Computed values

PET-OMat-S (machine-learned potential) predicts that TaWMo4 (Cmmm) has an average volume per atom of 16.2 Å³/atom.
GGA-PBEsol predicts that Sn2TiZr5 (Pm) has an average volume per atom of 21.0 Å³/atom.
PET-OMat-S (machine-learned potential) gives Ta2Sc4BC3 (P1) an average volume per atom of 15.1 Å³/atom.
GFN1-xTB (tight binding) gives NbMoWSSe5 (Cm) an average volume per atom of 18.1 Å³/atom.
GGA-PBEsol predicts that AlGa4N3As2 (P1) has an average volume per atom of 14.9 Å³/atom.
HSE06 hybrid DFT predicts that H4NCl (P-43m) has an average volume per atom of 9.5 Å³/atom.
GGA-PBEsol predicts that CdLiCsTe2 (I-4m2) has an average volume per atom of 32.6 Å³/atom.
r2SCAN meta-GGA gives Pd2NbZr3 (P4/mmm) an average volume per atom of 19.1 Å³/atom.
In the lab, HgSe (F-43m) shows a volume of 28.15 Å³/atom (diffraction). rVV10 predicts that HgSe (Pnma) has an average volume per atom of 28.9 Å³/atom.
When MoN (P63mc) is measured, the volume is 10.01 Å³/atom (diffraction). r2SCAN meta-GGA gives NbO-type MoN an average volume per atom of 11.5 Å³/atom.
BEEF-vdW predicts that TaW5Pt2 (P-4m2) has an average volume per atom of 16.3 Å³/atom.
r2SCAN meta-GGA predicts that SnCs2BrI3 (Immm) has an average volume per atom of 50.1 Å³/atom.
N12 predicts that Nb3Ru3GeSi2 (P-62m) has an average volume per atom of 14.8 Å³/atom.
vdW-DF3-opt1 predicts that Ga2Cs4H8ClF (I4/mmm) has an average volume per atom of 22.5 Å³/atom.
r2SCAN meta-GGA predicts that Zr2MoSi2 (P4/mbm) has an average volume per atom of 17.1 Å³/atom.
In the lab, Cu2GeSe3 (Cc) shows a volume of 21.48 Å³/atom (293 K, diffraction). r2SCAN+D3(BJ)-ATM predicts that Cu2GeSe3 (Cc) has an average volume per atom of 21.3 Å³/atom.
PET-MAD-S 1.6+D3(BJ) (machine-learned potential) gives ScSeCl (Pmmn) an average volume per atom of 24.7 Å³/atom.
r2SCAN meta-GGA predicts that CaCu2As2 (P-3m1) has an average volume per atom of 19.1 Å³/atom.
In experiments on Ag2SiO3 (P212121), the volume is 13.35 Å³/atom (diffraction). GGA-PBEsol predicts that Ag2SiO3 (Pmmn) has an average volume per atom of 12.6 Å³/atom.
GGA-PBEsol predicts that SrGeS3 (Pm-3m) has an average volume per atom of 21.5 Å³/atom.
r2SCAN meta-GGA predicts that NiWGe (Pnma) has an average volume per atom of 13.4 Å³/atom.
r2SCAN meta-GGA predicts that Ag2SiS3 (Cmc21) has an average volume per atom of 21.2 Å³/atom.
GGA-PBEsol gives Al4RhEuGe2 (P4/mmm) an average volume per atom of 18.2 Å³/atom.
SevenNet-l3i5 (machine-learned potential) gives In2SbAsSn2S2 (Pm) an average volume per atom of 30.5 Å³/atom.
GGA-PBEsol predicts that Pt3Mo (P63/mmc) has an average volume per atom of 15.0 Å³/atom.
HSE06+D3 predicts that In2Te4S (C2/m) has an average volume per atom of 32.8 Å³/atom.
HSE06 hybrid DFT predicts that CuTa2O6 (P-1) (remark: not the ground state) has an average volume per atom of 12.6 Å³/atom.
r2SCAN meta-GGA predicts that Cd4FeOSe4 (I-4) has an average volume per atom of 24.6 Å³/atom.
GGA-PBEsol gives Zn4Sc2YMg (R-3m) an average volume per atom of 18.7 Å³/atom.
r2SCAN meta-GGA gives Ni10NbTa (P-1) an average volume per atom of 11.5 Å³/atom.
GGA-PBEsol gives InCu5 (P-62m) an average volume per atom of 12.8 Å³/atom.
BEEF-vdW predicts that TaNi2Al2Ge (I4/mmm) has an average volume per atom of 13.7 Å³/atom.